[Boltzmann equation in PET-MAD, on a structure that the potential relaxed and DFT didn't] rhombohedral Au5Na3S4 (space group R-3m, No. 166), temperature: 300: directionally averaged lattice contribution to the thermal conductivity at room temperature (MLFF + BTE) = 0.96 W/(m·K), maximum directional lattice thermal conductivity κ_lat at room temperature (BTE with MLIP force constants) = 1.45 W/(m·K), lowest directional lattice thermal conductivity at room temperature from the Boltzmann transport equation with a machine-learning interatomic potential = 0.71 W/(m·K), κ_L,max/κ_L,min at room temperature (MLIP, BTE) = 2.06, orientation-averaged phonon thermal conductivity at room temperature excluding phonon-isotope scattering (BTE with MLIP force constants) = 0.96 W/(m·K), mode-averaged relative phonon linewidth ⟨Γ/ω⟩ (MLFF + BTE, 300 K) = 4.30 %
[Boltzmann equation in PET-OMat, on a structure that the potential relaxed and DFT didn't] orthorhombic CaNaS3Tm (space group Imm2, No. 44), temperature: 300: directionally averaged lattice contribution to the thermal conductivity at room temperature (MLFF + BTE) = 4.26 W/(m·K), maximum directional lattice thermal conductivity κ_lat at room temperature (BTE with MLIP force constants) = 5.87 W/(m·K), lowest directional lattice thermal conductivity at room temperature from the Boltzmann transport equation with a machine-learning interatomic potential = 2.53 W/(m·K), κ_L,max/κ_L,min at room temperature (MLIP, BTE) = 2.32, orientation-averaged phonon thermal conductivity at room temperature excluding phonon-isotope scattering (BTE with MLIP force constants) = 4.28 W/(m·K), mode-averaged relative phonon linewidth ⟨Γ/ω⟩ (MLFF + BTE, 300 K) = 2.34 %
[Boltzmann equation in PET-MAD, on a structure that the potential relaxed and DFT didn't] cubic FHfN (space group F-43m, No. 216), temperature: 300, grain: 20: directionally averaged lattice contribution to the thermal conductivity at room temperature (MLFF + BTE) = 7.65 W/(m·K), maximum directional lattice thermal conductivity κ_lat at room temperature (BTE with MLIP force constants) = 7.65 W/(m·K), lowest directional lattice thermal conductivity at room temperature from the Boltzmann transport equation with a machine-learning interatomic potential = 7.65 W/(m·K), κ_L,max/κ_L,min at room temperature (MLIP, BTE) = 1.00, orientation-averaged phonon thermal conductivity at room temperature excluding phonon-isotope scattering (BTE with MLIP force constants) = 7.66 W/(m·K), mode-averaged relative phonon linewidth ⟨Γ/ω⟩ (MLFF + BTE, 300 K) = 5.40 %
[Boltzmann equation in PET-MAD, on a structure that the potential relaxed and DFT didn't] rhombohedral Cs2Sb (space group R-3m, No. 166), temperature: 300: directionally averaged lattice contribution to the thermal conductivity at room temperature (MLFF + BTE) = 0.43 W/(m·K), maximum directional lattice thermal conductivity κ_lat at room temperature (BTE with MLIP force constants) = 0.45 W/(m·K), lowest directional lattice thermal conductivity at room temperature from the Boltzmann transport equation with a machine-learning interatomic potential = 0.42 W/(m·K), κ_L,max/κ_L,min at room temperature (MLIP, BTE) = 1.06, orientation-averaged phonon thermal conductivity at room temperature excluding phonon-isotope scattering (BTE with MLIP force constants) = 0.43 W/(m·K), mode-averaged relative phonon linewidth ⟨Γ/ω⟩ (MLFF + BTE, 300 K) = 5.30 %
[Boltzmann equation in PET-MAD, on a structure that the potential relaxed and DFT didn't] cubic CTeY2 (space group Fd-3m, No. 227), temperature: 300: directionally averaged lattice contribution to the thermal conductivity at room temperature (MLFF + BTE) = 2.18 W/(m·K), maximum directional lattice thermal conductivity κ_lat at room temperature (BTE with MLIP force constants) = 2.18 W/(m·K), lowest directional lattice thermal conductivity at room temperature from the Boltzmann transport equation with a machine-learning interatomic potential = 2.18 W/(m·K), κ_L,max/κ_L,min at room temperature (MLIP, BTE) = 1.00, orientation-averaged phonon thermal conductivity at room temperature excluding phonon-isotope scattering (BTE with MLIP force constants) = 2.18 W/(m·K), mode-averaged relative phonon linewidth ⟨Γ/ω⟩ (MLFF + BTE, 300 K) = 3.71 %
[Boltzmann equation in PET-MAD, on a structure that the potential relaxed and DFT didn't] orthorhombic CuO3Pd2 (space group Cccm, No. 66), temperature: 300: directionally averaged lattice contribution to the thermal conductivity at room temperature (MLFF + BTE) = 34.34 W/(m·K), maximum directional lattice thermal conductivity κ_lat at room temperature (BTE with MLIP force constants) = 40.10 W/(m·K), lowest directional lattice thermal conductivity at room temperature from the Boltzmann transport equation with a machine-learning interatomic potential = 26.54 W/(m·K), κ_L,max/κ_L,min at room temperature (MLIP, BTE) = 1.51, orientation-averaged phonon thermal conductivity at room temperature excluding phonon-isotope scattering (BTE with MLIP force constants) = 35.99 W/(m·K), mode-averaged relative phonon linewidth ⟨Γ/ω⟩ (MLFF + BTE, 300 K) = 0.80 %
[Boltzmann equation in PET-MAD, on a structure that the potential relaxed and DFT didn't] monoclinic Ba2F10Mg3 (space group C2/m, No. 12), temperature: 300: directionally averaged lattice contribution to the thermal conductivity at room temperature (MLFF + BTE) = 1.71 W/(m·K), maximum directional lattice thermal conductivity κ_lat at room temperature (BTE with MLIP force constants) = 2.15 W/(m·K), lowest directional lattice thermal conductivity at room temperature from the Boltzmann transport equation with a machine-learning interatomic potential = 1.32 W/(m·K), κ_L,max/κ_L,min at room temperature (MLIP, BTE) = 1.63, orientation-averaged phonon thermal conductivity at room temperature excluding phonon-isotope scattering (BTE with MLIP force constants) = 1.71 W/(m·K), mode-averaged relative phonon linewidth ⟨Γ/ω⟩ (MLFF + BTE, 300 K) = 3.50 %
[Boltzmann equation in PET-MAD, on a structure that the potential relaxed and DFT didn't] CaZn2P2 (space group P-3m1), temperature: 300, grain: 50: directionally averaged lattice contribution to the thermal conductivity at room temperature (MLFF + BTE) = 6.61 W/(m·K), maximum directional lattice thermal conductivity κ_lat at room temperature (BTE with MLIP force constants) = 7.26 W/(m·K), lowest directional lattice thermal conductivity at room temperature from the Boltzmann transport equation with a machine-learning interatomic potential = 5.31 W/(m·K), κ_L,max/κ_L,min at room temperature (MLIP, BTE) = 1.37, orientation-averaged phonon thermal conductivity at room temperature excluding phonon-isotope scattering (BTE with MLIP force constants) = 6.88 W/(m·K), mode-averaged relative phonon linewidth ⟨Γ/ω⟩ (MLFF + BTE, 300 K) = 2.20 %; vs measured: thermal conductivity 3.3 W/(m K) (295 K, experimental lattice thermal conductivity)
[Boltzmann equation in PET-MAD, on a structure that the potential relaxed and DFT didn't] orthorhombic Cs4F10Mg3 (space group Cmce, No. 64), temperature: 300: directionally averaged lattice contribution to the thermal conductivity at room temperature (MLFF + BTE) = 0.95 W/(m·K), maximum directional lattice thermal conductivity κ_lat at room temperature (BTE with MLIP force constants) = 1.21 W/(m·K), lowest directional lattice thermal conductivity at room temperature from the Boltzmann transport equation with a machine-learning interatomic potential = 0.63 W/(m·K), κ_L,max/κ_L,min at room temperature (MLIP, BTE) = 1.91, orientation-averaged phonon thermal conductivity at room temperature excluding phonon-isotope scattering (BTE with MLIP force constants) = 0.95 W/(m·K), mode-averaged relative phonon linewidth ⟨Γ/ω⟩ (MLFF + BTE, 300 K) = 4.68 %
[Boltzmann equation in PET-MAD, on a structure that the potential relaxed and DFT didn't] rhombohedral Bi4CuIr7Se8SnTe3 (space group R3, No. 146), temperature: 300: directionally averaged lattice contribution to the thermal conductivity at room temperature (MLFF + BTE) = 2.72 W/(m·K), maximum directional lattice thermal conductivity κ_lat at room temperature (BTE with MLIP force constants) = 3.04 W/(m·K), lowest directional lattice thermal conductivity at room temperature from the Boltzmann transport equation with a machine-learning interatomic potential = 2.55 W/(m·K), κ_L,max/κ_L,min at room temperature (MLIP, BTE) = 1.19, orientation-averaged phonon thermal conductivity at room temperature excluding phonon-isotope scattering (BTE with MLIP force constants) = 2.73 W/(m·K), mode-averaged relative phonon linewidth ⟨Γ/ω⟩ (MLFF + BTE, 300 K) = 1.50 %
[Boltzmann equation in PET-MAD, on a structure that the potential relaxed and DFT didn't] triclinic BaO9PbSi3Sr (space group P-1, No. 2), temperature: 300: directionally averaged lattice contribution to the thermal conductivity at room temperature (MLFF + BTE) = 1.42 W/(m·K), orientation-averaged phonon thermal conductivity at room temperature excluding phonon-isotope scattering (BTE with MLIP force constants) = 1.43 W/(m·K), mode-averaged relative phonon linewidth ⟨Γ/ω⟩ (MLFF + BTE, 300 K) = 2.39 %, off-diagonal fraction κ_OD/κ_L at room temperature (phonon Boltzmann transport, MLFF) = 17.60 %, relative contribution of four-phonon processes to the scattering of heat-carrying modes at room temperature, from the Boltzmann transport equation with a machine-learned potential = 6.8 %, cutoff MFP giving half of the total lattice thermal conductivity at room temperature by the BTE with a machine-learned force field = 13.9 nm
[Boltzmann equation in PET-MAD, on a structure that the potential relaxed and DFT didn't] tetragonal BBeCCaN (space group P4/mbm, No. 127), temperature: 300: directionally averaged lattice contribution to the thermal conductivity at room temperature (MLFF + BTE) = 17.13 W/(m·K), maximum directional lattice thermal conductivity κ_lat at room temperature (BTE with MLIP force constants) = 22.90 W/(m·K), lowest directional lattice thermal conductivity at room temperature from the Boltzmann transport equation with a machine-learning interatomic potential = 5.59 W/(m·K), κ_L,max/κ_L,min at room temperature (MLIP, BTE) = 4.10, orientation-averaged phonon thermal conductivity at room temperature excluding phonon-isotope scattering (BTE with MLIP force constants) = 18.37 W/(m·K), off-diagonal fraction κ_OD/κ_L at room temperature (phonon Boltzmann transport, MLFF) = 2.69 %
[Boltzmann equation in PET-OMat, on a structure that the potential relaxed and DFT didn't] NiPtTeO6 (space group P312), temperature: 300: directionally averaged lattice contribution to the thermal conductivity at room temperature (MLFF + BTE) = 11.18 W/(m·K), maximum directional lattice thermal conductivity κ_lat at room temperature (BTE with MLIP force constants) = 13.73 W/(m·K), lowest directional lattice thermal conductivity at room temperature from the Boltzmann transport equation with a machine-learning interatomic potential = 6.07 W/(m·K), κ_L,max/κ_L,min at room temperature (MLIP, BTE) = 2.26, orientation-averaged phonon thermal conductivity at room temperature excluding phonon-isotope scattering (BTE with MLIP force constants) = 11.35 W/(m·K), mode-averaged relative phonon linewidth ⟨Γ/ω⟩ (MLFF + BTE, 300 K) = 0.88 %
[Boltzmann equation in PET-MAD, on a structure that the potential relaxed and DFT didn't] BaAu2SnTe4 (space group C2221), temperature: 300: directionally averaged lattice contribution to the thermal conductivity at room temperature (MLFF + BTE) = 0.45 W/(m·K), maximum directional lattice thermal conductivity κ_lat at room temperature (BTE with MLIP force constants) = 0.64 W/(m·K), lowest directional lattice thermal conductivity at room temperature from the Boltzmann transport equation with a machine-learning interatomic potential = 0.33 W/(m·K), κ_L,max/κ_L,min at room temperature (MLIP, BTE) = 1.94, orientation-averaged phonon thermal conductivity at room temperature excluding phonon-isotope scattering (BTE with MLIP force constants) = 0.45 W/(m·K), mode-averaged relative phonon linewidth ⟨Γ/ω⟩ (MLFF + BTE, 300 K) = 3.81 %
[Boltzmann equation in PET-MAD, on a structure that the potential relaxed and DFT didn't] Tl2Pt3Sb2O12 (space group C2/m), temperature: 300: directionally averaged lattice contribution to the thermal conductivity at room temperature (MLFF + BTE) = 43.42 W/(m·K), maximum directional lattice thermal conductivity κ_lat at room temperature (BTE with MLIP force constants) = 70.02 W/(m·K), lowest directional lattice thermal conductivity at room temperature from the Boltzmann transport equation with a machine-learning interatomic potential = 0.45 W/(m·K), κ_L,max/κ_L,min at room temperature (MLIP, BTE) = 156.84, orientation-averaged phonon thermal conductivity at room temperature excluding phonon-isotope scattering (BTE with MLIP force constants) = 45.21 W/(m·K), mode-averaged relative phonon linewidth ⟨Γ/ω⟩ (MLFF + BTE, 300 K) = 1.10 %
[Boltzmann equation in PET-MAD, on a structure that the potential relaxed and DFT didn't] rhombohedral ordered In0.5Al0.5Sb (space group R3m, No. 160), temperature: 300: directionally averaged lattice contribution to the thermal conductivity at room temperature (MLFF + BTE) = 14.68 W/(m·K), maximum directional lattice thermal conductivity κ_lat at room temperature (BTE with MLIP force constants) = 15.73 W/(m·K), lowest directional lattice thermal conductivity at room temperature from the Boltzmann transport equation with a machine-learning interatomic potential = 12.59 W/(m·K), κ_L,max/κ_L,min at room temperature (MLIP, BTE) = 1.25, orientation-averaged phonon thermal conductivity at room temperature excluding phonon-isotope scattering (BTE with MLIP force constants) = 14.80 W/(m·K), mode-averaged relative phonon linewidth ⟨Γ/ω⟩ (MLFF + BTE, 300 K) = 0.60 %
[Boltzmann equation in PET-MAD, on a structure that the potential relaxed and DFT didn't] monoclinic BiCuO2 (space group C2/c, No. 15), temperature: 300: directionally averaged lattice contribution to the thermal conductivity at room temperature (MLFF + BTE) = 2.62 W/(m·K), maximum directional lattice thermal conductivity κ_lat at room temperature (BTE with MLIP force constants) = 4.10 W/(m·K), lowest directional lattice thermal conductivity at room temperature from the Boltzmann transport equation with a machine-learning interatomic potential = 0.84 W/(m·K), κ_L,max/κ_L,min at room temperature (MLIP, BTE) = 4.89, orientation-averaged phonon thermal conductivity at room temperature excluding phonon-isotope scattering (BTE with MLIP force constants) = 2.63 W/(m·K), mode-averaged relative phonon linewidth ⟨Γ/ω⟩ (MLFF + BTE, 300 K) = 3.20 %